Simulation summary

| Compound | Symmetry | Theory | Remark | Result | expt. |
|---|---|---|---|---|---|
| YPt2ZnGa | I-4m2, no. 119 | DFT (r2SCAN) | - | position of the reflectivity dip 490 nm; reflectance at the dip 40 % | - |
| Sc2Co2Sn | Immm, no. 71 | DFT (r2SCAN) | - | worst-axis ρ0λ 51.3 ×10⁻¹⁶ Ω m²; spin polarization P of the electric current 40 % | - |
| La2GeSi3 | Imm2 | DFT (r2SCAN) | metallic, and in good metals electrons carry most of the heat | K/G 2.39; P-wave velocity VP 4.75 km/s; transverse elastic wave velocity vt 2.46 km/s; mean sound velocity vm 2.76 km/s; Debye temperature (ΘD) 291 K; minimum lattice thermal conductivity κ_min 0.68 W/mK | - |
| Pa2Se5 | C2/c, no. 15 | r²SCAN+rVV10 | - | Pa 6d electron count per atom (filled states) 2.8; Pa 5f electron count per atom (filled states) 1.7; VBM-referenced center of mass of the occupied Pa 5f partial DOS -2.15 eV; Se 4p electron count per atom (filled states) 4.2; VBM-referenced center of mass of the occupied Se 4p partial DOS -3.12 eV | - |
| ScPd3Au4 | Immm, no. 71 | DFT (r2SCAN) | - | volume-normalized absorption cross section of a small nanosphere in water (400–700 nm) 14 μm²/μm³; volume-normalized absorption cross section of a small nanosphere in water (700–1350 nm) 6.1 μm²/μm³ | - |
| 2H-LiNbSe2 | P6_3/mmc, no. 194 | r²SCAN shifted to the HSE06 gap | - | calculated E_onset − Eg 0.65 eV; absorption threshold for vertical transitions at α = 10 μm⁻¹ 1.69 eV; α_direct at λ = 589 nm 23 per μm; ideal solar cell efficiency η (thickness L = 0.5 μm, direct absorption) 15.3 % | - |
| RbInP2S7 | C2, no. 5 | r²SCAN+rVV10 | - | E_f -0.66 eV atom⁻¹ | - |
| Pd6CuZn2 | Fmmm | DFT (r2SCAN) | - | partial DOS of Pd 4d states at EF per eV and Pd atom 0.38; partial DOS of Cu 3d states at EF per eV and Cu atom 0.21; partial DOS of Zn 3d states at EF per eV and Zn atom 0.006 | - |
| Zr2SbP | P6_3/mmc, no. 194 | DFT (r2SCAN) | metallic, and in good metals electrons carry most of the heat | electronic part of the thermal conductivity at room temperature derived from the electrical resistivity via the W–F law 24 W/mK; K/G 1.66; P-wave velocity VP 5.77 km/s; transverse elastic wave velocity vt 3.34 km/s; mean sound velocity vm 3.70 km/s; Debye temperature (ΘD) 398 K; minimum lattice thermal conductivity κ_min 0.90 W/mK | - |
| Rh2Pd2Pt3 | C2/m, no. 12 | DFT (r2SCAN) | - | stiffness matrix element C46 -4.5 GPa | - |
| Ba2Cu(OH)6 (barium hexahydroxocuprate(II)) | P2_1/c, no. 14 | DFT (r2SCAN) | - | V/N 10.8 Å³ per atom | volume 10.85 Å³/atom (298 K, diffraction) |
| Cs3PaU2O9 | P-3m1 | DFT (r2SCAN) | - | average Bader volume of Cs 27.6 Å³; average Bader volume of Pa 15.8 Å³; average Bader volume of U 15.5 Å³; average Bader volume of O 14.0 Å³ | - |